Q: What does DFT-HSE06 give for Y<sub>3</sub>ScO<sub>6</sub> (R-3)?
A: The volume is 14.0 Å³/atom.

Q: What does DFT-PBEsol give for HgZnSe<sub>2</sub> (P-4m2) (Pm site ordering, fraction of unlike pairs = 67%)?
A: The volume is 25.5 Å³/atom.

Task: estimate the DFT-r2SCAN result for SrAgCl<sub>6</sub> (R-3m).
Answer: volume 26.5 Å³/atom

Experiment gives unstrained TeO2 (P212121) a volume of 15.23 Å³/atom (diffraction).
Q: What does rVV10 give for gamma-TeO<sub>2</sub> (uniaxial [001] strain of -2%) (remark: doubtful: it relaxed to a cell whose proportions differ from the given one's by over 8%)?
A: The volume is 15.4 Å³/atom.

Q: What does DFT-PBEsol give for CuPbF<sub>6</sub> (R-3)?
A: The volume is 14.4 Å³/atom.

In the lab, ZrSi2 (Cmcm) at ambient pressure shows a volume of 16.71 Å³/atom (diffraction).
Task: estimate the SevenNet-l3i5 (machine-learned potential) result for ZrSi2 (Cmcm) (at 15 GPa).
Answer: volume 15.2 Å³/atom

Task: estimate the MACE-MPA-0 (machine-learned potential) result for CsTiI<sub>3</sub> (P6<sub>3</sub>/mmc) ((10-10) in-plane biaxial strain of +1%).
Answer: volume 41.8 Å³/atom

Q: What does DFT-r2SCAN give for MgCu<sub>2</sub>Zn<sub>3</sub>O<sub>6</sub> (P31m)?
A: The volume is 11.7 Å³/atom.

In the lab, Sn (I4/mmm) shows a volume of 29.51 Å³/atom (diffraction).
Task: estimate the GFN1-xTB (tight binding) result for bct Sn (I4/mmm).
Answer: volume 19.8 Å³/atom

Q: What does DFT-r2SCAN give for Ta<sub>2</sub>VWN<sub>4</sub> (P3m1) ((0001) in-plane biaxial strain of -1.2%)?
A: The volume is 9.9 Å³/atom.

Q: What does DFT-r2SCAN give for InAlPAs (P3m1)?
A: The volume is 24.3 Å³/atom.

Q: What does DFT (LDA) give for RhCo<sub>2</sub> (Fd-3m)?
A: The volume is 11.5 Å³/atom.

Task: estimate the DFT-PBEsol result for Ti2Co4AlIr (P4/mmm).
Answer: volume 12.0 Å³/atom

Task: estimate the r2SCAN-L result for ScIn<sub>3</sub>AlN<sub>5</sub> (R3m).
Answer: volume 14.4 Å³/atom

Q: What does DFT-r2SCAN give for Ti3Sn (Cmcm) (-4.5% biaxial strain in the (001) plane)?
A: The volume is 16.7 Å³/atom.

Q: What does PET-OMAD-S (machine-learned potential) give for Sr<sub>6</sub>IrO (P-31m)?
A: The volume is 38.7 Å³/atom.